{"formula": "LaIr4In2Ge4", "sg": "I-42m", "xc": "DFT-r2SCAN", "bulk modulus K [GPa]": 154}
{"formula": "pyrite-type MnTe2", "xc": "r2SCAN+rVV10", "bulk modulus K [GPa]": 44, "experiment": "bulk modulus = 34.6 GPa (high-pressure neutron powder diffraction)"}
{"formula": "SrCa3Ag8", "sg": "R3m", "xc": "DFT-r2SCAN", "bulk modulus K [GPa]": 57}
{"formula": "Co3CrO8", "sg": "C2/m", "xc": "r2SCAN+U+rVV10", "bulk modulus K [GPa]": 80}